First-principles data

crystal	space group	system	lab value	theory	remark	result
As3Ga5Sb2	Cm, monoclinic	under biaxial strain of -1.5% in the (001) plane	-	PBE	-	a 13.72 Å; b lattice parameter 4.144 Å; c-axis length 10.32 Å; mass density 5.266 g/cm^3; mean nearest-neighbour (NN) spacing 2.522 Å; shortest As–neighbor distance in the first coordination shell 2.486 Å
alpha-lithium aluminate	-	ε_[0001] = -0.5%, uniaxial	-	RPBE	-	energy relative to the unstrained structure 0.160 meV per atom; uniaxial normal stress (compression negative) -1.211 GPa
Al3In2N6Y	P3m1, trigonal	-	-	r²SCAN	-	conduction-band effective mass 0.51 mₑ
HfN4Ti3	C2/m, monoclinic	ε_biax = +2.4% in the (100) plane, all other strains zero	-	GFN1-xTB (tight binding)	-	energy relative to the unstrained structure 17.66 meV per atom; direction-averaged in-plane stress σ_ip (positive for tension) 10.36 GPa
CuRu	P-6m2, hexagonal	-	-	LAK	-	mean density of states in a window of roughly ±0.2 eV centred on E_F 1.154 states/eV per atom; ⟨v_F⟩ 3.846 10⁵ m/s
2H-silicon carbide	P63mc, hexagonal	starting prototype: wurtzite	volume 10.34 Å³/atom (diffraction)	EDIP (force field)	-	volume per atom 10.4 Å^3/atom
WC-type niobium nitride	-	-	NbN (hexagonal epsilon-NbN, P63/mmc): shear modulus 200.5 GPa (ceramic, 300 K, ultrasonic interferometry); NbN (ε, hexagonal, P63/mmc): Young's modulus 480 GPa	PBEsol	-	mean density of states in a window of roughly ±0.2 eV centred on E_F 0.118 states/eV per atom; G_H 228.7 GPa; Young's modulus E in the Hill approximation 560.1 GPa; elastic constant C11 605.0 GPa; elastic constant C12 221.6 GPa; elastic constant C13 148.6 GPa
chromium(II,III) fluoride	C2/c, monoclinic	-	ordered moment 3.59 μB (for Cr, 2 K, neutron powder diffraction)	PBE	-	largest local spin magnetic moment μ_spin 3.613 μB
bridgmanite (MgSiO3)	Pnma	at 2.5 GPa	-	PBEsol	-	enthalpy with the Cm phase taken as zero -219.4 meV per atom
CdMnO2	C2/m, monoclinic	-	-	PBE+U	-	largest local spin magnetic moment μ_spin 4.519 μB
4H-zinc sulfide	-	under biaxial strain of +1.5% in the (0001) plane	unstrained ZnS (F-43m): refractive index 2.364 (at 600 nm, minimum deviation in a prism); unstrained ZnS (phase not stated): electronic permittivity 5.14 (298 K); unstrained ZnS (wurtzite, P63mc): size of the birefringence 0.02	PBEsol	-	lowest zone-centre optic mode frequency (negative when imaginary) 52.83 1/cm; one-third of the trace of the high-frequency dielectric tensor 6.042; directionally averaged long-wavelength refractive index 2.458; linear birefringence (e-ray index minus o-ray index) -0.013
AlN2Sc	P4/mmm, tetragonal	-	-	LDA	-	incompressibility 242 GPa
cubic calcium titanate	Pm-3m, cubic	-	CaTiO3 (Pnma): band gap 3.6 eV (approximate)	r²SCAN	-	calculated electronic band gap 2.36 eV
AlIn2N3	Cmc21, orthorhombic	under biaxial strain of -1.6% in the (100) plane	-	PW91	-	harmonic mean of the directional hole effective masses 0.387 mₑ; energy relative to the unstrained structure 6.282 meV per atom; direction-averaged in-plane stress σ_ip (positive for tension) -4.262 GPa
dinickel germanide	P63/mmc, hexagonal	-	-	PET-OMat-S (machine-learned potential)	-	volume per atom 11.8 Å^3/atom
AlWN2	P-3m1	-	-	PET-OMat-S (machine-learned potential)	-	incompressibility 310 GPa
Sc2GaAlO6	Cm	-3% uniaxial strain along [010]	-	r²SCAN	-	volume per atom 10.8 Å^3/atom
Ge5Si	Imm2, orthorhombic	under biaxial strain of -0.5% in the (001) plane	-	Tersoff (force field)	-	lowest zone-centre optic mode frequency (negative when imaginary) 134.8 1/cm
Al2Ru	I4/mcm	at 9 GPa	Al2Ru (Fddd) at ambient pressure: density 6.206 g/cm³ (X-ray)	PBEsol	-	mass density 5.501 g/cm^3; mean nearest-neighbour (NN) spacing 2.478 Å; mean Ru-site bond distance (CN = 10) 2.543 Å
HfO6Sr2Zr	P4mm, tetragonal	-	-	PBEsol	doubtful	harmonic mean of the directional hole effective masses 1.343 mₑ
Al4AsSb3	Amm2, orthorhombic	under biaxial strain of +1.6% in the (001) plane	-	PET-OMAD-S (machine-learned potential)	-	lowest zone-centre optic mode frequency (negative when imaginary) 52.65 1/cm
Sn	Fd-3m	at 8 GPa	Sn (Fd-3m) at ambient pressure: bulk modulus 42.5 GPa (semiconducting form)	GFN1-xTB (tight binding)	-	incompressibility 92 GPa
C8GeSi7	P3m1, trigonal	-	-	PBE	doubtful: it includes the strain energy of another functional's geometry	ΔE_f -0.14 eV atom⁻¹
Fe2GaSb	P21, monoclinic	-	-	SevenNet-0 (machine-learned potential)	-	G_H 27.85 GPa; Young's modulus E in the Hill approximation 77.77 GPa; Hill-averaged Poisson ratio 0.396; v_L (polycrystal) 4.325 km s⁻¹; polycrystalline transverse sound velocity 1.793 km s⁻¹; Debye temperature from elastic constants 247.5 K
selenium	P3121, trigonal	ε_[11-20] = -1%, uniaxial	-	PET-OMAD-S+D3(BJ) (machine-learned potential)	-	energy relative to the unstrained structure 0.173 meV per atom; uniaxial normal stress (compression negative) -0.486 GPa
Ge3N8Si3	P-6, hexagonal	under biaxial strain of -3% in the (0001) plane	-	PBE+D3	-	harmonic mean of the directional hole effective masses 1.232 mₑ
GaInO3	R32, rhombohedral	-	-	RPBE	doubtful: it includes the strain energy of another functional's geometry	ΔE_f -1.46 eV atom⁻¹
AgAu2Sn	F-43m, cubic	-	-	PBE	-	ΔE_f -0.03 eV atom⁻¹
GeO8TiZr2	Cm, monoclinic	under biaxial strain of +1% in the (100) plane	-	PET-OMAD-S (machine-learned potential)	-	volume per atom 13.2 Å^3/atom
sodium bismuth fluoride	R-3m, rhombohedral	-	-	PET-MAD-S 1.6+D3(BJ) (machine-learned potential)	-	ΔE_f -2.74 eV atom⁻¹
NbO5Ta	P21/m, monoclinic	ε = +2.4% along [010], all other strain components zero	-	PBE0@PBE	-	calculated electronic band gap 4.22 eV
Ge2TaW	R-3m, rhombohedral	-	-	PET-OMAD-S (machine-learned potential)	-	incompressibility 173 GPa